First-principles data

tetradymite-type Bi2Te2Se was studied in optB88-vdW, where its calculated widest gap near the Fermi level equals 0.299 eV and its calculated gap between filled and empty levels equals 0.299 eV. In experiments on Bi2Te2Se (R-3m), the band gap is 0.3 eV.
The (110) surface of Sr4AuGa in P4/mmm (10.9 Å film) was studied in SOGGA, where its work function equals 2.64 eV.
Within r2SCAN, B4PAsSb2 in #160 is found to have a calculated widest gap near the Fermi level of 0.667 eV and a calculated gap between filled and empty levels of 0.667 eV.
FePtPdCu in #119 was studied in r2SCAN, where its density of states within about 0.4 eV of the Fermi level equals 0.403 states/eV per atom, its spin polarisation near the Fermi level equals -39.92 % and its largest spin moment on one atom equals 3.467 μB.
The (100) surface of Fe3Ni2 in Pmna (4.0 Å film) was studied in r2SCAN (remark: doubtful: it includes the strain energy of another functional's geometry), where its surface energy equals 2.23 J/m².
The (001) surface of Hf2N in Pnnm (6.4 Å film) was studied in SevenNet-0 (machine-learned potential), where its surface energy equals 1.73 J/m².
Within PBEsol, TiTaMnIr in #216 is found to have a volume of 14.4 Å³ per atom.
A (101)-cut slab of Mg2Pt4Pd2B (about 9 Å thick ({111} on the underlying cubic axes), with Ag for the outermost Mg) was studied in PBEsol (remark: doubtful), where its density of states within about 0.2 eV of the Fermi level equals 0.643 states/eV per atom.
Within MACE-MPA-0 (machine-learned potential), Gd2S3-type Y2O3 is found to have a shear modulus (Hill average) of 62.99 GPa, a Young's modulus (Hill average) of 163.3 GPa, a Poisson's ratio (Hill average) of 0.296, a longitudinal speed of sound in a polycrystal of 6.182 km/s, a transverse speed of sound in a polycrystal of 3.327 km/s and an elastic Debye temperature of 468.2 K. Measurements on Y2O3 (Ia-3) find a Young's modulus of 179.8 GPa (polycrystal, 99.7% dense, ultrasonic) and a Poisson's ratio of 0.29 (ceramic, Raytran yttria). Measurements on Y2O3 (cubic, Ia-3) find a shear modulus of 66.3 GPa, a longitudinal speed of sound of 6.66 km/s (polycrystal, 298 K, resonance), a transverse speed of sound of 3.609 km/s (polycrystal, 298 K, resonance) and a Debye temperature of 487.1 K (polycrystal, 298 K, from elastic constants, resonance).
Within SG4, a neutral Au-on-Zn antisite in Y2AuZn in Fm-3m (32-atom cell) is found to have a density of states within about 0.4 eV of the Fermi level of 0.750 states/eV per atom.
A neutral N interstitial in Mg2FeO4 in I41/amd (28-atom cell) was studied in r2SCAN, where its largest shift of a host atom equals 1.389 Å.
As substituting for Se in ZnSnCSe in I212121 (12.5% As) was studied in r2SCAN, where its density of states within about 0.4 eV of the Fermi level equals 0.165 states/eV per atom.
Within PET-OMAD-S (machine-learned potential), a neutral In vacancy (5-fold site) in Sr2CaPd4In3 in P-4m2 (30-atom cell, from the pure elements) is found to have a formation energy of 1.30 eV.
Within PBEsol, MnFe2Ni in R-3m (remark: doubtful) is found to have a lowest optical phonon at the zone centre (negative if imaginary) of 111.8 cm⁻¹.
Hg2Zn3SeTe4 in #8 was studied in PBEsol, where its calculated gap between filled and empty levels equals 0.000 eV.
A Pt substitutional on Rh (Pt_Rh) in BaRhSbO6 in #149 (1 in 6) was studied in PBEsol, where its substitution energy equals 0.40 eV.
Ag2PdF4(010) in #14 (8.7 Å film) was studied in PBEsol, where its surface energy equals 0.38 J/m².
Within r2SCAN+SOC, Ca2PtAu(110) in #123 (9.9 Å film) is found to have a work function of 2.88 eV.
Within LDA, MgPb4Se5(100) in #12 (18.3 Å film) is found to have a calculated band gap of 0.76 eV.
Within PBEsol, a Li substitutional on Mg (Li_Mg) in antifluorite Mg2Ge in #225 (1 in 32) is found to have a substitution energy of -0.09 eV.
Pd4AuSn(100) in #12 (8.4 Å film) was studied in rev-vdW-DF2, where its work function equals 4.81 eV.
A Lu substitutional on Ta (Lu_Ta) (6-fold site) in epsilon-TaN in #189 (1 in 18) was studied in HSE06, where its substitution energy equals -0.29 eV.
Within PBEsol, a Zr substitutional on U (Zr_U) in UAgCu4 in #216 (1 in 4) (remark: not the ground state) is found to have a substitution energy of -2.08 eV.
Sn substituting for Ge in ZnGeAs2 in P-4m2 (1 in 8) was studied in r2SCAN, where its substitution energy equals -0.19 eV.